| crystal | functional | cell volume per atom [A^3/atom] | experimental value |
|---|---|---|---|
| tetragonal BW | rVV10 | 10.6 | volume = 10.27 Å³/atom (diffraction) |